{"compound": "K₂Cd(N₃)₄", "space_group": "No. 12", "method": "DFT-r2SCAN", "static dielectric constant": 6.2}
{"compound": "Li₂P₂S₆", "space_group": "No. 12", "method": "DFT-r2SCAN", "strongest Raman line [cm-1]": 417, "strongest Raman line percent of area": 41, "strongest Raman line efficiency [×10⁻⁹ per cm per sr]": 2500, "total Raman efficiency [×10⁻⁹ per cm per sr]": 6200, "mean electronic permittivity": 4.66}
{"compound": "La₃Al", "space_group": "No. 221", "method": "DFT-r2SCAN", "electron phonon coupling lambda": 2.90, "three lowest branches share of lambda [%]": 49, "superconducting temperature [K]": 16, "superconducting temperature anisotropic [K]": 16, "superconducting temperature by McMillan's formula [K]": 12, "superconducting temperature by Allen and Dynes formula [K]": 16, "measured": "electron–phonon coupling constant = 0.88 (single crystal, by McMillan's formula, McMillan equation), superconducting temperature = 6.06 K (roughly, by heat capacity, on a single crystal)"}
{"compound": "Rh₄AlSi₃", "space_group": "No. 146", "method": "DFT-r2SCAN", "plasma energy [eV]": 3.1, "root mean square Fermi speed [×10⁶ m/s]": 0.28, "coupling weighted logarithmic mean phonon energy [meV]": 19, "coupling weighted root mean square phonon energy [meV]": 23, "lambda times mean square phonon energy [meV²]": 390, "phonon energy below which half of lambda lies [meV]": 18}